compound & space group & system & method & remark & result & observed \\
\hline
TaNb$_{2}$VN$_{4}$ & R3m & at 3 GPa & PBE & - & a-axis lattice constant 3.077 Å; cell parameter along the c axis 29.94 Å; crystallographic density D$_{x}$ 9.614 g/cc; mean nearest-neighbour (NN) spacing 2.153 Å; shortest V–neighbor distance in the first coordination shell 2.069 Å; d$_{max}$ from V to its first coordination shell 2.152 Å & - \\
Co$_{2}$HfSi$_{2}$ & I4/mmm & - & LDA (VWN) & - & electronic DOS in a window of about ±0.2 eV centered on the Fermi energy 0.540 states/eV per atom & - \\
B3Al3P5As & Pmm2 & - & r²SCAN & doubtful: it includes the strain energy of another functional's geometry & enthalpy of formation -0.30 eV/atom & - \\
lanthanum tristannide & Pm-3m & on the lattice of LaPb3 & PBE & - & directionally averaged bare plasma frequency 6.401 eV; direction-averaged resistivity scaling figure of merit (ρ$_{0λ}$) 10.41 10⁻¹⁶ Ω m² & - \\
ZrHf$_{2}$Nb$_{2}$N$_{5}$ & R3m & on the lattice of ZrTi2Nb2N5 & PBE & doubtful & electronic DOS in a window of about ±0.2 eV centered on the Fermi energy 0.329 states/eV per atom & - \\
cubic barium stannate & - & - & revPBE & - & polycrystalline shear modulus in the Voigt-Reuss-Hill approximation 86.29 GPa; Young's modulus (Voigt–Reuss–Hill average) 207.3 GPa; elastic stiffness coefficient c$_{11}$ 233.2 GPa; elastic stiffness coefficient c$_{12}$ 57.01 GPa; elastic stiffness coefficient c$_{44}$ 85.10 GPa; ν$_{VRH}$ 0.201 & shear modulus = 99.9 GPa (polycrystal, 95% dense, ultrasonic pulse-echo), Young's modulus = 244 GPa (cubic, ceramic), Poisson's ratio = 0.221 (polycrystal, 95% dense, ultrasonic pulse-echo) \\
Ti2AgCu & P4mm & +1.5% biaxial strain in the (001) plane, other dimensions held & PBEsol & doubtful: it includes the strain energy of another functional's geometry & strain energy per atom 22.04 meV per atom & - \\
KSbS2 & C2/c & - & HSE06@PBE & - & calculated band gap E$_{g}$ 2.27 eV & band gap = 1.67 eV (polycrystal, 300 K, database entry flagged as not calculated) \\
Al3Pd2 & P-3m1 & on the lattice of Al3Ni2 & r²SCAN & - & electronic DOS in a window of about ±0.2 eV centered on the Fermi energy 0.188 states/eV per atom & - \\
LaAu$_{3}$GeAl & P2/m & - & PBE & - & electronic DOS in a window of about ±0.2 eV centered on the Fermi energy 0.400 states/eV per atom & - \\
Cd3ZnSeTe3 & R3m & - & PBEsol & - & enthalpy of formation -0.41 eV/atom & - \\
Sn$_{3}$GeO$_{8}$ & Pmmm & -0.5% biaxial strain in the (001) plane & PBEsol & - & hole effective mass (harmonic mean over directions) 1.515 m_e; strain energy per atom 1.180 meV per atom; direction-averaged in-plane stress σ$_{ip}$ (positive for tension) -2.856 GPa & - \\
hexagonal diamond Si & P63/mmc & +1.2% uniaxial strain along [1-100] & modified Tersoff (force field) & without LO-TO splitting & highest Γ-point phonon frequency 620 1/cm & unstrained Si (4-layer polytype, P63/mmc): highest zone-centre phonon = 516 cm⁻¹ (powder, Raman at room temperature) \\
Pb$_{4}$SSe$_{3}$ & Pm & on the lattice of Sn4SSe3 & rev-vdW-DF2 & - & mean nearest-neighbour (NN) spacing 2.880 Å; average Pb-site bond length (3 nearest neighbors) 2.935 Å & - \\
LiSrGaP$_{2}$ & I-4m2 & on the lattice of LiBaGaP2 & RPBE & - & calculated band gap E$_{g}$ 0.63 eV & - \\
Sn$_{2}$ZrTiO$_{6}$ & P4/mmm & - & SCAN & doubtful & electron band mass 0.80 m_e & - \\